DFT results

C15 Zn₂Zr
functional: r²SCAN
net spin moment: 0.37 μ_B/atom
experimental value: saturation moment per atom 0.04 μB (0 K, sample A)

MnTiO3 (space group Pnma)
functional: r²SCAN
largest atomic magnetic moment: 4.09 Bohr magnetons
saturation magnetisation μ_0M_s: 0.00 T
energetic preference for ferromagnetism over the lowest-lying alternative ordering: -33 meV per magnetic atom
experimental value: MnTiO3 (R-3): ordered moment 4.6 μB (for Mn, neutron diffraction)

orthorhombic In₅As₃S₃ (space group Pmm2)
functional: r²SCAN with spin-orbit coupling
fraction of the CBM spin texture along a single axis (r2SCAN): 99 %
CBM spin splitting (r2SCAN): 0.000 meV
r²SCAN VB-edge uniaxial spin fraction: 100 %
r2SCAN spin splitting at the valence band maximum: 0.000 meV
r²SCAN conduction-band-edge Rashba constant: 0.09 eV Å

wurtzstannite copper cadmium germanium sulfide
functional: r²SCAN+rVV10
frequency of the lowest Γ-point optical mode: 47 1/cm
maximum zone-center phonon frequency with LO-TO splitting: 402 1/cm

BaCuIrS3 (space group Cmcm)
functional: r²SCAN
net spin moment: 0.00 μ_B/atom

hexagonal BiPd₂Sb (space group P6̄m2)
functional: r²SCAN
flat-surface solar absorptance: 27 %
localized surface plasmon resonance quality factor −ε_1/ε_2 at 633 nm: 1.05
633 nm reflectivity: 73 %
daylight transmittance at a film thickness of 10 nm: 29 %

hexagonal Ga₁₂Rb₂Se₁₃ (space group P6̄)
functional: r²SCAN+rVV10
net spin moment: 0.00 μ_B/atom

CaIn2O4 (space group C2/m)
functional: r²SCAN
calculated energy gap: 2.74 eV
experimental value: CaIn2O4 (orthorhombic, Pnma): band gap 3.88 eV (powder, diffuse reflectance)

ScZr3N4 (space group Pm-3m)
functional: r²SCAN
minimum plasma frequency over all directions: 7.64 eV
free-carrier plasma frequency along the direction where it is highest: 7.64 eV
√⟨v_F²⟩: 9.97 10⁵ m/s
resistivity–mean free path product: 8.5 10⁻¹⁶ Ω m²
best-axis ρλ product: 8.5 10⁻¹⁶ Ω m²
ρλ along the worst axis: 8.5 10⁻¹⁶ Ω m²

tetragonal zinc selenate (space group I4̄)
functional: HSE06
calculated smallest valence-to-conduction band separation at the same k-point: 5.79 eV

inverse Heusler RuFe₂Si
functional: r²SCAN
ΔE_f: -0.32 eV per atom

rhombohedral YCaN₂H (space group R3m)
functional: r²SCAN+rVV10
crystallographic density D_x: 4.22 g cm⁻³
atomization energy per atom: 5.02 eV per atom